Computed values

Compound  Space group  Case  Functional  Remark  Calculated E_gap [eV]  measured
Mn2SeTe  P-6m2  -1% biaxial strain in the (11-20) plane  DFT (LDA)  -  0.00  Mn2SeTe (alloy, P63mc): band gap 2.7 eV (film, UV-visible optical transmission)
In2GaAl3Sb6  Cm, no. 8  -  DFT (LDA)  doubtful: the gap is so narrow that the bands may be crossed or inverted  0.04  -
NaAlNb2O6  P4/mmm, no. 123  -  DFT-PBEsol  -  0.00  -
NaAlNBr  R3m  -  PBE+D3(BJ)  -  0.00  -
ordered Sn0.25Si0.75  P3m1, no. 156  -  DFT-r2SCAN  -  0.15  -
Sc3GaAl2N6  Amm2  -  LAK  -  2.25  -
H2Mg2SiO5  Imm2, no. 44  -  HSE06@PBE  -  6.19  -
TiSiC2  P3m1, no. 156  +1% isotropic strain within the (0001) plane  DFT (LDA)  -  0.79  -
ordered Mg0.25Cd0.25Zn0.5S  P3m1, no. 156  -  HSE06@PBE  -  2.77  -
wurtzite silicon carbide  -  initial structure: wurtzite  DFT-r2SCAN  -  2.69  band gap 3.3 eV (2H, 298 K, indirect, approximate)
Cs4PbCl6  R-3c, no. 167  -2.4% isotropic strain within the (11-20) plane  HSEsol  -  5.10  unstrained Cs4PbCl6 (R-3c): optical gap 4.37 eV (optical absorption)
huntite-type LaFe3B4O12  -  biaxially strained by +1.5% in the (0001) plane, cell otherwise fixed  PBEsol+U  not the ground state  1.96  -
TiPt3SSe7  Pm, no. 6  -  DFT-r2SCAN  doubtful: the gap is so narrow that the bands may be crossed or inverted  0.03  -
magnesium scandium selenide (MgSc2Se4)  -  freestanding sheet  DFT-HSE06  -  2.31  -
γ-CuBr  F-43m  -  RPBE+D3  -  0.65  band gap 3.08 eV
WZ indium phosphide  -  -  PBEsol0  -  2.09  InP (P63mc): band gap 1.42 eV (nanostructure, 300 K, photoluminescence)
L12 Au3Ni  -  under 8 GPa pressure  DFT-PBEsol  -  0.00  -
Si4Ge3Sn  Pm  +0.75% biaxial strain in the (100) plane  HSEsol  doubtful: the step to a band edge, which was taken from another method's bands, may not hold here  0.00  -
Ba2ZrTiO6  P4/mmm  +1.6% uniaxial strain along [001]  DFT-HSE06  -  3.62  unstrained Ba2ZrTiO6 (alloy, Pm-3m): band gap 3.3 eV (diffuse reflectance)
CuBiO2  P3m1, no. 156  -  PBE+D3  -  0.88  -
In2Ga3Al3N8  Pm  Pm order with 60% unlike pairs  HSE06@PBE  -  2.23  -
CdSnGe2O7  C2, no. 5  under uniaxial strain of +2% in the [100] direction, other dimensions fixed  DFT (LDA)  -  1.63  -
Cs2LiLaF6  Fm-3m, no. 225  -  PBE0@PBE  -  10.01  -
Na3PS2Se2  Cc, no. 9  atomic ordering with P1 symmetry  HSEsol  doubtful: the cells may differ in a second way, such as a distortion that only some of them made, so their differences needn't come from the stated change  2.36  -
InAuSb2  R3m, no. 160  with the lattice vectors of InGaSb2  DFT (LDA)  -  0.00  -
BaMgHfTiO6  F-43m  -  DFT-PBEsol  -  1.52  -
β-NaFeO2-type magnesium silicon nitride  -  ε_[010] = +1.2%, uniaxial  PBE+D3  -  4.16  unstrained MgSiN2 (Pna21): band gap 5.6 eV (X-ray emission and absorption)
ordered PdTe0.5Se0.5S  P2_1, no. 4  under 2 GPa pressure  DFT-PBE  -  0.00  -
Zr3Si3N8  C2, no. 5  under 4 GPa pressure  mBJ  -  2.25  -
TiNiSi4  Amm2, no. 38  -  rSCAN  -  0.00  -
Pb2MgSeTe2  P-3m1, no. 164  -  DFT-PBE  -  0.48  -
MgSiF6  P4/mmm  -  HSE06@PBE  -  3.83  -